Simulation summary

When trigonal Co2SiGe2 [P-3m1, #164] is calculated with DFT-PBEsol, the volume is 12.8 Å^3/atom.
We ran DFT-r2SCAN on tetragonal Au2InGaSe4 [I-4, #82] and found that its volume is 26.1 Å^3/atom.
When rhombohedral HfSiC2 [R3m, #160] is calculated with DFT (LDA), the volume is 12.7 Å^3/atom.
We ran DFT-HSE06 on monoclinic Ga3Te2 [C2/m, #12] and found that its volume is 25.1 Å^3/atom.
When tetragonal CaLiSn [I4/mmm, #139] is calculated with DFT-HSE06, the volume is 26.1 Å^3/atom.
When tetragonal Hf2RhAu3 [P4mm, #99] (+1% axial strain in the [110] direction) is calculated with DFT (LDA), the volume is 17.1 Å^3/atom.
We ran DFT-PBEsol on orthorhombic In2Ga4PAs5 [Pmm2, #25] and found that its volume is 23.9 Å^3/atom.
When tetragonal silver tetraiodozincate [P-42m, #111] is calculated with DFT-r2SCAN, the volume is 36.5 Å^3/atom.
We ran HSE06+D3 on As2S2Se [R-3m] and found that its volume is 21.1 Å^3/atom.
We ran r2SCAN+D3(BJ) on tetragonal thorium nitride bromide [P4/nmm, #129] (-1.5% (001) biaxial strain) and found that its volume is 21.5 Å^3/atom.
We ran BEEF-vdW on tetragonal LaAgSb2 [P4/nmm, #129] and found that its volume is 27.4 Å^3/atom.
When monoclinic BaBiBS4 [C2/m, #12] is calculated with PET-MAD-S 1.6 (machine-learned potential), the volume is 25.7 Å^3/atom. In the lab, BaBiBS4 (C2/m) shows a volume of 24.76 Å³/atom (293 K, diffraction).